Computed values

crystal	system	experiment	method	calculated widest gap near the Fermi level [eV]	calculated gap between filled and empty levels [eV]
baddeleyite-type TaNO	antimony on the nitrogen site, 1 out of 16	undoped TaNO (P21/c): band gap 2.4 eV	HSE06	1.454	1.454
wolframite-type ScNbO4	-	band gap 4.8 eV (monoclinic wolframite-type, powder, UV-vis diffuse reflectance)	HSE06	5.130	5.130